DFT results

cubic silicon nitride, uniaxially strained by -0.8% along [110] / GFN1-xTB (tight binding) / calculated bandgap energy: 4.44 eV; vs expt.: unstrained Si3N4 (Fd-3m): band gap = 5.05 eV
orthorhombic B3N [Cmmm] / rev-vdW-DF2 / density of states within about 0.2 eV of the Fermi energy: 0.134 states/eV per atom
MnRu2Co3 [C2/m] / HSE06 / net spin moment: 1.89 Bohr magnetons per atom
tetragonal ordered W0.5Mo0.5Ge0.5Si1.5 [P4mm], +2.25% equibiaxial strain in (001) / PBEsol / cell volume per atom: 14.3 Å3/atom
hexagonal Zr6GeBi2 [P-62m], ordered P-62m structure with 42% unlike-atom pairs / PBEsol / cell volume per atom: 22.2 Å3/atom
Co3Ni2 [P4/mmm] / PBEsol / ΔEf: 0.01 eV/atom
orthorhombic ordered Ge1.5Si1.5C [Pmm2], uniaxially strained by -1.2% along [001] / r2SCAN / median energy of optical excitations: 4.622 eV / energy relative to the unstrained structure: 1.239 meV atom⁻¹ / stress along the uniaxial loading direction (positive for tension): -2.038 GPa
tetragonal Sr2RhMnN [P4/mmm] / PBEsol+SOC / density of states within about 0.2 eV of the Fermi energy: 0.732 states/eV per atom / max. atomic spin moment ms: 3.965 μ_B / max. abs. orbital moment on a single atom: 0.015 μ_B
PdGe4 [P3121] / r2SCAN / calculated bandgap energy: 0.00 eV
trigonal ordered Hg0.25Cd0.75Se0.5Te0.5 [P3m1] / PET-MAD-S 1.6+D3(BJ) (machine-learned potential) / ΔEf: -0.53 eV/atom
tetragonal Ti5Mo4Ir [P4/mmm] / PET-OMAD-S (machine-learned potential) / cell volume per atom: 15.1 Å3/atom
monoclinic C12H8AgN5O3 [C2] / LDA / calculated bandgap energy: 1.46 eV